Computed values

- Sb4Te3 (R-3m): r²SCAN+D4 volume 32 Å³/atom [experimental value: volume = 31.50 Å³/atom (293 K, diffraction)]
- Sn2Te3 (Pnma): r²SCAN volume 34 Å³/atom
- CuNbO3F (P-1): r²SCAN volume 12 Å³/atom [experimental value: volume = 12.44 Å³/atom (diffraction)]
- HfZn (Cmcm): r²SCAN volume 18 Å³/atom
- CsSnSe3 (P-1): r²SCAN+rVV10 volume 34 Å³/atom
- PrFeCo4 (P-6m2): r²SCAN volume 15 Å³/atom
- Rh2NbGa (I4/mmm): r²SCAN volume 15 Å³/atom
- Hf4PdC3 (P63/mmc): r²SCAN volume 14 Å³/atom
- double perovskite Ca2AlNbO6: r²SCAN volume 11 Å³/atom
- high-temperature Ru2Ge3: r²SCANh volume 15 Å³/atom [experimental value: volume = 14.76 Å³/atom (diffraction)]
- Ag16Ge7O21(CO3) (P1), no spin: HSE volume 15 Å³/atom
- ZnTiNb2O8 (C2/c): r²SCAN+rVV10 volume 11 Å³/atom